compound & space group & system & experiment & method & remark & top optical phonon [cm-1] \\
\hline
Mo4S6SeTe & P3m1 & - & - & GFN1-xTB (tight binding) & doubtful: it relaxed to a cell whose proportions differ from the given one's by over 8%; without LO-TO splitting & 402 \\
Co$_{3}$Fe & No. 221 & on the lattice of Pt3Fe & - & DFT-PBEsol & without LO-TO splitting & 138 \\
silver sulfide (Ag$_{2}$S) & No. 63 & -1% biaxial strain in the (001) plane & - & DFT-PBEsol & without LO-TO splitting & 295 \\
HfSnO$_{4}$ & No. 115 & - & - & DFT-PBE & without LO-TO splitting & 666 \\
BiInBr6 & - & sheet, +1.2% biaxial strain in its plane & - & DFT-PBEsol & without LO-TO splitting & 200 \\
willemite-II silicon nitride & No. 220 & - & Si3N4 (beta, P63/m): highest zone-centre phonon = 1045 cm⁻¹ (ceramic, 300 K, micro-Raman) & PET-OMAD-S (machine-learned potential) & without LO-TO splitting & 911 \\
Mo6C5 & C2/m & - & - & PET-OMat-S (machine-learned potential) & without LO-TO splitting & 728 \\
CaSrTi$_{2}$O$_{6}$ & No. 38 & - & - & DFT-PBEsol & without LO-TO splitting & 777 \\
HfSi$_{5}$N$_{8}$ & No. 6 & - & - & PET-MAD-S 1.6 (machine-learned potential) & without LO-TO splitting & 1118 \\
WFeZn2 & P4/mmm & - & - & PET-OMat-S (machine-learned potential) & without LO-TO splitting & 238 \\
t-zirconia & - & +2.4% biaxial strain in the (001) plane & unstrained ZrO2 (tetragonal, P42/nmc): highest zone-centre phonon = 648 cm⁻¹ (powder, Raman spectroscopy) & rigid-ion Morse (force field) & doubtful; without LO-TO splitting & 726 \\
MnCd$_{2}$Zn$_{3}$O$_{6}$ & No. 156 & - & - & PET-OMat-S (machine-learned potential) & without LO-TO splitting & 542 \\
Ba$_{2}$SrTi$_{3}$O$_{9}$ & No. 164 & - & - & DFT-PBEsol & without LO-TO splitting & 767 \\
TaMo & No. 65 & +3.6% shear strain between [100] and [010] & - & PET-MAD-S 1.6 (machine-learned potential) & without LO-TO splitting & 186 \\
SbAlSe$_{2}$Te & - & atomically thin sheet & - & DFT-PBEsol & without LO-TO splitting & 318 \\
Cu$_{2}$InGaO$_{4}$ & No. 164 & - & - & DFT-PBEsol & without LO-TO splitting & 724 \\
rock-salt PbTe & Fm-3m & -1.2% uniaxial strain along [001] & unstrained PbTe (rocksalt, Fm-3m): highest zone-centre phonon = 31.46 cm⁻¹ (296 K, inelastic neutron scattering) & CHGNet 0.3.0 (machine-learned potential) & without LO-TO splitting & 30 \\
SiGe & No. 156 & +1.6% biaxial strain in the (0001) plane & Si0.5Ge0.5 (diamond-type random alloy, Fd-3m): highest zone-centre phonon = 490 cm⁻¹ (film, 300 K, Raman scattering) & optB88-vdW & without LO-TO splitting & 460 \\
B$_{2}$NAs & No. 115 & +1% biaxial strain in the (110) plane, other dimensions held & - & MACE-MPA-0+D3(BJ) (machine-learned potential) & doubtful: it relaxed to a cell whose proportions differ from the given one's by over 8%; without LO-TO splitting & 773 \\
Ga$_{4}$AlPAs$_{4}$ & No. 160 & - & - & GFN1-xTB (tight binding) & without LO-TO splitting & 339 \\
RbHgCl$_{3}$ & No. 221 & - & - & DFT-PBE & without LO-TO splitting & 206 \\
Zr$_{2}$TiMoSi$_{8}$ & No. 3 & - & - & PET-OMat-S (machine-learned potential) & without LO-TO splitting & 401 \\
SiH & No. 164 & -2% biaxial strain in the (0001) plane & - & r2SCAN+D3(BJ) & without LO-TO splitting & 2206 \\
CeO & Fm-3m & -0.5% biaxial strain in the (111) plane & - & SevenNet-0 (machine-learned potential) & without LO-TO splitting & 256 \\